DFT results

When the Li-Ba-Bi compound LiBaBi in P-62m (uniaxial [0001] strain of +2%) is calculated with SevenNet-0 (machine-learned potential) (remark: without LO-TO splitting), the highest zone-center phonon frequency is 198 cm⁻¹.

We ran MACE-MPA-0 (machine-learned potential) on the Fe-Co-Pt compound Fe3Co4Pt in Cmmm (uniaxial [001] strain of +2.4%) and found that its energy relative to the unstrained cell is 2.697 meV/atom and its uniaxial stress, positive in tension is 3.182 GPa.

We ran optB88-vdW on Re3MoTe8 (rhenium molybdenum telluride) in P-6m2 and found that its density of states within about 0.4 eV of the Fermi level is 0.598 states/eV per atom.

We ran GGA-PBE on Sb2Ga2P3As in Pm (remark: without LO-TO splitting) and found that its highest zone-center phonon frequency is 352 cm⁻¹.

Experimentally, unstrained WS2 (R3m) has a volume of 17.74 Å³/atom (diffraction). When rhombohedral tungsten disulfide (biaxially strained by -1% in the (10-10) plane) is calculated with SevenNet-l3i5+D3(BJ) (machine-learned potential), the volume is 17.1 Å³ per atom.

When the Pd-Ir compound PdIr in R-3m (biaxially strained by -2.4% in the (0001) plane) is calculated with GGA-PBEsol, the lattice constant a is 2.660 Å, the lattice constant c is 27.09 Å, the density is 17.93 g/cm³, the mean distance to the nearest neighbour is 2.660 Å, the shortest distance from Pd to its first shell of neighbours is 2.660 Å and the longest distance from Pd to its first shell of neighbours is 2.777 Å.

When orthorhombic tridymite (SiO2) in C2221 (+0.75% uniaxial strain along [100]) is calculated with non-SCC DFTB (tight binding), the energy relative to the unstrained cell is 0.109 meV/atom and the uniaxial stress, positive in tension is 0.338 GPa.

We ran GGA-PBE on MgZnO2 in R-3m (+2.4% uniaxial strain along [0001], other dimensions held) and found that its mean distance to the nearest neighbour is 2.151 Å, its shortest distance from Mg to its first shell of neighbours is 2.138 Å and its longest distance from Mg to its first shell of neighbours is 2.138 Å.